Simulation summary

DFT-r2SCAN gives Ru3Rh13 (Amm2) an incompressibility of 293 GPa.

DFT-r2SCAN predicts that Bi5O2S5 (C2/m) has an incompressibility of 45 GPa.

DFT-r2SCAN predicts that DyTl (Pm-3m) has an incompressibility of 62 GPa.

r2SCAN+rVV10 predicts that CaZrNi2As2 (P63/mmc) has an incompressibility of 112 GPa.

DFT-r2SCAN predicts that Y3Ir7B2 (R-3m) has an incompressibility of 226 GPa.

DFT-PBEsol gives Be8PbSi8Sb15 (C2) an incompressibility of 61 GPa.

r2SCAN+rVV10 predicts that LaMgNi3B (P6/mmm) has an incompressibility of 112 GPa.

DFT-r2SCAN predicts that Sr9Ca17PbO27 (R3m) has an incompressibility of 107 GPa.

DFT-PBEsol predicts that TiNb2C2 (C2/c) has an incompressibility of 216 GPa.

r2SCAN+U gives CaNi7Ge12O32 (Cm) an incompressibility of 157 GPa.

r2SCAN+rVV10 predicts that C4H4I2 (P-1) has an incompressibility of 10 GPa.

r2SCAN+U predicts that BaMg2V2O8 (P-3) has an incompressibility of 68 GPa.

DFT-r2SCAN predicts that Ra12CaAu7 (R-3) has an incompressibility of 14 GPa.

DFT-r2SCAN gives ScCrC2 (Pnma) an incompressibility of 195 GPa.

DFT-r2SCAN gives Zr2BN (Cmcm) an incompressibility of 210 GPa.

DFT-r2SCAN predicts that YNi2P2 (I4/mmm) has an incompressibility of 156 GPa.

DFT-r2SCAN predicts that Ni2CrSe4 (Cm) has an incompressibility of 71 GPa.

r2SCAN+rVV10 predicts that BaSiP2 (I-42d) has an incompressibility of 60 GPa.

r2SCAN+rVV10 gives YMgGa (P-62m) an incompressibility of 66 GPa.

DFT-r2SCAN predicts that RhAsSe (P213) has an incompressibility of 143 GPa.

DFT-r2SCAN predicts that Ti2TaSi2 (P4/mbm) has an incompressibility of 175 GPa.

DFT-PBEsol predicts that ZrWSi (Pnma) has an incompressibility of 203 GPa.

DFT-r2SCAN predicts that CaCuZnGe2 (I-4m2) has an incompressibility of 78 GPa.

r2SCAN+rVV10 predicts that LaCrO4 (P21/c) has an incompressibility of 112 GPa.

DFT-r2SCAN predicts that V3AsTe3 (P63/m) has an incompressibility of 43 GPa.

Experimentally, CaZrO3 (Pnma) has a bulk modulus of 154 GPa (high-pressure diffraction). r2SCAN+rVV10 predicts that orthorhombic CaZrO3 (Pnma) has an incompressibility of 167 GPa.

r2SCAN+rVV10 gives Y2GaSn (Amm2) an incompressibility of 74 GPa.

r2SCAN+U gives BaMn(AsO4)2 (C2/m) an incompressibility of 66 GPa.

Experimentally, MnTe (P63/mmc) has a bulk modulus of 54 GPa. DFT-r2SCAN gives rock-salt MnTe (Fm-3m) an incompressibility of 56 GPa.

r2SCAN+rVV10 gives La3Pt8Ga3 (Pnnm) an incompressibility of 140 GPa.

DFT-r2SCAN gives HfTiInN (P-3m1) an incompressibility of 151 GPa.

DFT-r2SCAN predicts that NaInS2 (I-42d) has an incompressibility of 31 GPa.